DFT results

formula, symmetry, case, functional, remark, result, observed
CrV15Si8O56, "P1, triclinic", -, DFT-r2SCAN, -, volumetric mass density 2.98 g cm⁻³; decomposition energy ΔEd (compound minus competing phases) 70 meV/atom; cohesive energy Ec 5.92 eV per atom, -
intermetallic La5Pb4, "Pnma, orthorhombic", -, r2SCAN+rVV10, -, ΔEf -0.8 eV per atom, "formation enthalpy = -622 kJ/mol, or -0.716 eV per atom (give or take 0.022, at 300 K, by direct isoperibol calorimetry)"
Sc3Si (scandium silicide), "P42/n, tetragonal", (101) surface plane, DFT-r2SCAN, -, work function φ 3.4 eV, -
LiBiSn3Te5 (lithium bismuth tin telluride), "R3m, rhombohedral", -, r2SCAN+rVV10, -, lowest E_f (antisite pair) 0.01 eV, -
PbCu16B15Se32, "I-4, tetragonal", -, DFT-r2SCAN, -, volumetric mass density 5.80 g cm⁻³; decomposition energy ΔEd (compound minus competing phases) 83 meV/atom; cohesive energy Ec 3.89 eV per atom; total DOS at the Fermi energy 0.05 per eV per atom, -
La2SiO5, P21/c, (100) surface, DFT-r2SCAN, -, γ_surf 0.9 J m⁻², -
face-centered cubic zirconium, -, (111) surface plane, DFT-r2SCAN, -, γ_surf 1.6 J m⁻², "Zr (α (hcp), P63/mmc): mean surface energy = 1.9 J/m²"
ZrTa3C (zirconium tantalum carbide), "Pnma, orthorhombic", -, DFT-r2SCAN, -, surface energy of the most stable facet and termination in the C-rich limit 2.09 J m⁻²; work function of the most stable termination of the lowest-energy surface in the C-rich limit 4.01 eV, -
AlAsO3 (aluminum arsenite), "Pnma, orthorhombic", (111) surface plane, r2SCAN+rVV10, from the mean of two faces 0.8 eV apart, VBM depth below vacuum (semi-local functional) 5.84 eV; χ (semilocal DFT) 1.74 eV, -
BaLa2O4 (barium lanthanum oxide), "Fd-3m, cubic", nitrogen dopant on an oxygen site, "r2SCAN, against HSE06's band edges", -, donor level below the CBM 3.18 eV; depth of the deepest N level 2.27 eV; acceptor level above the VBM 2.27 eV, -
TiSn2O6, P-421m, (110) surface, r2SCAN+rVV10, -, VBM depth below vacuum (semi-local functional) 7.77 eV; χ (semilocal DFT) 5.21 eV, -
intermetallic TaCu, "P4/nmm, tetragonal", (001) surface plane, r2SCAN+rVV10, -, work function φ 3.8 eV, -
intermetallic Zr2IrAl3, "R-3m, rhombohedral", (11-23) surface plane, DFT-r2SCAN, -, γ_surf 2.0 J m⁻², -
LiCuTe (lithium copper telluride), "F-43m, cubic", neutral vacant copper site, r2SCAN+rVV10, -, net moment change per monovacancy (ΔM_vac) 0.00 Bohr magnetons, -
SrWO4 (strontium tungstate), "P4/nbm, tetragonal", -, r2SCAN+rVV10, -, bulk modulus 77 GPa, "SrWO4 (scheelite, I41/a): bulk modulus = 63 GPa (powder, ADXRD in diamond-anvil cell)"
BaMg2V2O8 (barium magnesium vanadium oxide), "P-3, trigonal", -, r2SCAN+U, -, calculated minimum direct energy gap 4.50 eV; bandgap calculated with spin–orbit coupling (SOC) 4.44 eV, -
PbZrO3, Amm2, -, DFT-HSE06, -, calculated minimum direct energy gap 3.97 eV, -
HfW4O12 (hafnium tungsten oxide), "I4/mmm, tetragonal", -, r2SCAN+U, -, volumetric mass density 8.52 g cm⁻³; decomposition energy ΔEd (compound minus competing phases) 119 meV/atom, -
Mg4V2O9 (magnesium vanadium oxide), "P-3c1, trigonal", (0001) surface plane, r2SCAN+U, -, ΔE_ads(H2O) at a metal/metalloid cation site -1.22 eV; ΔE_ads(CO) at a metal/metalloid cation site -0.55 eV; ΔΔE_ads(CO − H2O) at a metal/metalloid ion site 0.67 eV, -
AgRhS2 (silver rhodium sulfide), "P21/m, monoclinic", -, r2SCANh, -, ΔEf -0.5 eV per atom, -
Sr3Ge2B6O16, "P-1, triclinic", -, DFT-r2SCAN, -, ΔEf -2.7 eV per atom, -
cobalt triantimonide skutterudite, -, -, DFT-r2SCAN, -, calculated minimum direct energy gap 0.43 eV, "band gap = 0.04 eV (skutterudite, p-type, low-temperature quantum oscillations, Shubnikov-de Haas)"
Pt6AlSn, P4/mmm, -, DFT-r2SCAN, -, bulk modulus 233 GPa, -
BiCdO3 (bismuth cadmium oxide), "R3, rhombohedral", -, DFT-r2SCAN, -, elastic shear modulus 38 GPa; Young modulus 104 GPa, -
zircon-type ScAsO4, I41/amd, C on As's site, "derived from HSE06, and from the study of a defect (r2SCAN+rVV10, against HSE06's band edges)", -, formation energy of ionized C at the VBM 4.44 eV, -
GdGa, Cmcm, -, DFT-r2SCAN, -, volumetric mass density 7.72 g cm⁻³; decomposition energy ΔEd (compound minus competing phases) -36 meV/atom; cohesive energy Ec 4.13 eV per atom; total DOS at the Fermi energy 0.65 per eV per atom, -
Mg2TeO5, "Cmcm, orthorhombic", (001) surface plane, r2SCAN+rVV10, -, γ_surf 1.0 J m⁻², -
Hf2Ir6H (hafnium iridium hydride), "Fm-3m, cubic", -, DFT-r2SCAN, -, net spin moment 0.0 Bohr magnetons per atom, -
CuHgInTe3, Cm, -, r2SCAN+rVV10, -, ΔEf -0.3 eV per atom, -
Zn2InPN4, I-4, -, DFT-HSE06, -, mean atomic volume 12 Å³ per atom, -
TaPtTe5 (tantalum platinum telluride), "Cmcm, orthorhombic", (010) surface plane, r2SCAN+rVV10, -, γ_surf 0.2 J m⁻², -
intermetallic W4Re, "Fmmm, orthorhombic", (115) surface plane, DFT-r2SCAN, -, γ_surf 3.4 J m⁻², -